Computed values

AgRu [P-6m2] by MACE-MPA-0 (machine-learned potential) -> ΔEf 0.5 eV atom⁻¹
InBN₂ [#189] by HSE06@PBE -> theoretical minimum direct energy gap 2.494 eV
ScInAl₂N₄ [#10], [001]–[010] shear strain: +1.2% by PBEsol -> average nearest-neighbor distance ⟨dNN⟩ 2.106 angstrom, minimum first-shell distance around In 2.246 angstrom, longest In–neighbour distance in the first coordination sphere 2.275 angstrom
InAgBrI [P3m1] by PBE+D3(BJ) -> average volume per atom 40 Å3/atom
Sn₃SiGe₂O₁₂ [#3] by r2SCAN (remark: doubtful: it includes the strain energy of another functional's geometry) -> ΔEf -1.8 eV atom⁻¹
InGaNAs [#160], +2% (11-20) biaxial strain by LDA -> density of states N(E) averaged over approximately EF ± 0.2 eV 0.326 states/eV per atom, elastic strain energy 5.426 meV atom⁻¹, ⟨σ∥⟩ (tension positive) 2.176 GPa
SnGe₄STe₄ [#160], uniaxially strained by +1.5% along [11-20] by rev-vdW-DF2 (remark: doubtful) -> hole effective mass mh* harmonically averaged over directions 0.136 m_0
BiSbSeTe₂, sheet by HSE03 (remark: doubtful) -> ionisation energy 5.4 eV
delta-Ni₅Ga₃, uniaxially strained by +2% along [001] by r2SCAN -> density of states N(E) averaged over approximately EF ± 0.2 eV 0.486 states/eV per atom, elastic strain energy 2.262 meV atom⁻¹, uniaxial stress (tension positive) 3.099 GPa
BaPb [Cmcm] by rSCAN -> density of states N(E) averaged over approximately EF ± 0.2 eV 0.356 states/eV per atom
Co₆ZrSiGe₅ [#183] by PBEsol -> ΔEf -0.4 eV atom⁻¹
hafnium ditelluride (HfTe₂) [#164] by LDA (VWN)+SOC -> density of states N(E) averaged over approximately EF ± 0.2 eV 0.319 states/eV per atom, average vF 5.074 10⁵ m/s
lonsdaleite germanium, starting from the lonsdaleite prototype by GFN1-xTB (tight binding) -> average volume per atom 24 Å3/atom; vs experiment: Ge (Fd-3m): volume = 22.63 Å³/atom (diffraction)
CdZnGa₄O₈ [#216] by LDA -> theoretical E_gap 2.0 eV
TaWSe₃Te [#156], uniaxial strain ∥ [1-100]: +2%, transverse dimensions constant by rev-vdW-DF2 -> theoretical E_gap 0.0 eV
FeCoPtNi [Pmm2], +1.6% uniaxial strain along [010] by PBEsol -> unit cell dimension a 2.598 angstrom, b lattice parameter 3.562 angstrom, lattice parameter c 5.179 angstrom, calculated density 12.77 g/cm3, average nearest-neighbor distance ⟨dNN⟩ 2.503 angstrom, minimum first-shell distance around Fe 2.514 angstrom
GeSi₂ [#119], uniaxially strained by +1% along [001] by PET-OMAD-S (machine-learned potential) -> elastic strain energy 0.575 meV atom⁻¹, uniaxial stress (tension positive) 0.909 GPa
Sr₂HfTiO₆ [#123], +1.5% (110) biaxial strain by PBE -> effective mass of electrons 0.68 m_0
L12 Pt₃Ga [#221], uniaxially strained by +0.75% along [111] by PET-OMat-S (machine-learned potential) -> average volume per atom 15 Å3/atom; vs experiment: unstrained Pt3Ga (P4/mbm): volume = 14.76 Å³/atom (diffraction)
B3 zinc oxide, [001]–[110] shear strain: +5.4% by LDA (remark: without LO-TO splitting) -> ω_max(Γ) 407 cm-1; vs experiment: unstrained ZnO (P63mc): highest zone-centre phonon = 551.7 cm⁻¹ (single crystal, 10 K, inelastic neutron scattering)
NbWTe₄, sheet, +3% equibiaxial in-plane strain by PBE -> lowest optical-branch frequency at the BZ center (negative for an imaginary mode) 66.00 cm-1
ZrCo₆Ge₃Si₃ [#187], uniaxially strained by -0.8% along [1-100] by LDA -> average volume per atom 12 Å3/atom
LaRh₂InSn [#107] by MACE-MPA-0 (machine-learned potential) -> bulk modulus K 65 GPa
stannous fluoride (SnF₂) [#136] by r2SCAN -> theoretical E_gap 2.7 eV
Co5PdNi [Cm], -2% biaxial strain in the (001) plane by PBE -> average volume per atom 11 Å3/atom
GaAl3N4 [P-43m], -2% biaxial strain in the (001) plane by HSE06@PBE -> theoretical minimum direct energy gap 4.570 eV; vs experiment: Al0.75Ga0.25N (alloy, wurtzite, P63mc): band gap = 5.25 eV (film, 300 K, deep-UV photoluminescence)
TiV₄Si₃ [#140], +2.4% (001) biaxial strain by PBE -> average volume per atom 14 Å3/atom
CdHgS₂ [#115], -2.25% biaxial (001) strain at constant perpendicular cell length by Stillinger-Weber (force field) -> elastic strain energy 12.00 meV atom⁻¹, ⟨σ∥⟩ (tension positive) -3.553 GPa
In₄S₃Te₃ [#8], -2% (100) biaxial strain by MACE-MPA-0+D3(BJ) (machine-learned potential) -> elastic strain energy 5.781 meV atom⁻¹, ⟨σ∥⟩ (tension positive) -1.798 GPa
Cr4OSe3Cl4 [Pmm2] by HSEsol -> highest spin moment of any atom 3.196 μB
Mg₂Zn₂S₃Se [#1], Cm atomic arrangement with 50% mixed pairs by LAK (remark: doubtful: it includes the strain energy of another functional's geometry) -> energy difference ΔE with respect to the Cm arrangement having 58% dissimilar-atom pairs -3.237 meV atom⁻¹
CdSn₂Se₂Te [#5], C2 atomic arrangement with 50% mixed pairs by PET-OMat-S (machine-learned potential) -> average volume per atom 28 Å3/atom